HSE06@PBE gives the (11-20) surface of PbSiC2 (R3m) (6.8 Å film) (remark: doubtful: the step to a band edge, which was taken from another method's bands, may not hold here) an ionisation energy of 3.89 eV.

LAK gives a sheet of PbC2O4 (P-1) (1 layer) a computed E$_{gap}$ of 3.51 eV.

LDA predicts that a cubic zirconium(III) nitride(110) slab (9.7-Å-thick slab) has a vacuum work function of 2.59 eV. Experiment gives ZrN (Fm-3m) a work function of 3.9 eV.

rev-vdW-DF2 predicts that the neutral point defect Va$_\text{N}$ (site 1 of 2) in Ti$_{5}$CN$_{4}$ (#12) (30-atom supercell, referenced to the pure elements) (remark: doubtful: it includes the strain energy of another functional's geometry) has a defect formation energy of 2.93 eV.

PBE+D3(BJ) predicts that ordered Hf$_{0.5}$Ti$_{0.5}$NCl (#11) has a frequency of the lowest Γ-point optical mode (negative values denote imaginary frequencies) of 72.05 cm⁻¹.

r2SCAN gives ordered Hf$_{0.5}$Zr$_{0.5}$Si (#26) (remark: doubtful: it includes the strain energy of another functional's geometry) a ΔE$_{f}$ of -0.92 eV per atom.

PBE gives an AuInSn(11-20) slab (#156) (7.5-Å-thick slab) an average nearest-neighbor distance ⟨d$_{NN}$⟩ of 2.784 Å, a distance between the top and bottom atomic planes of the slab of 5.541 Å and a shortest interatomic contact of 2.772 Å.

LDA predicts that the (11-20) surface of ScCu2AlO4 (P-3m1) (4.5 Å film) has an average nearest-neighbor distance ⟨d$_{NN}$⟩ of 1.822 Å, a distance between the top and bottom atomic planes of the slab of 3.042 Å and a shortest interatomic contact of 1.765 Å.

HSE03 gives Pb2SSe (R-3m) a computed maximum gap around the Fermi energy of 0.879 eV and a computed energy gap between occupied and unoccupied states of 0.879 eV. In experiments on PbS0.5Se0.5 (alloy, Fm-3m), the band gap is 0.33 eV (300 K).

PBE predicts that a TaNbO$_{5}$(010) slab (#8) (3.8-Å-thick slab) has an electron affinity χ of 3.95 eV.

MACE-MPA-0 (machine-learned potential) gives the point defect Ge$_\text{Al}$ in ordered Ga$_{0.5}$Al$_{0.5}$P$_{0.5}$As$_{0.5}$ (#160) (sublattice concentration 1/7) a substitution energy E$_{sub}$ of 1.08 eV.

PBE+D3 predicts that an isolated sheet of Bi$_{3}$SbSe$_{3}$Te$_{3}$ (remark: doubtful) has an electron affinity χ of 4.78 eV.

PBE0@PBE gives a rock-salt barium monosulfide(110) slab (#225) (13.7-Å-thick slab) an ionisation energy of 4.90 eV. Measurements on BaS (cubic, Fm-3m) find an ionisation energy of 4.9 eV (298 K, photoelectric threshold).

RPBE gives the (001) surface of rock-salt PbSe (Fm-3m) (18.3 Å film) (remark: doubtful: it includes the strain energy of another functional's geometry) a surface energy per unit area of 0.07 J/m².

PBEsol predicts that Cd substituting for Al in RuCuAl2 (P4/mmm) (1 in 16) has a DOS within ~0.4 eV of E$_{F}$ of 0.389 states/eV per atom.

HSE06 gives an isolated sheet of Bi$_{3}$SbTeSe$_{5}$ (remark: doubtful: it includes the strain energy of another functional's geometry) a mixing energy relative to isostructural Bi$_{3}$SbTe$_{6}$ and Bi$_{3}$SbSe$_{6}$ sheets of 20.05 meV atom⁻¹.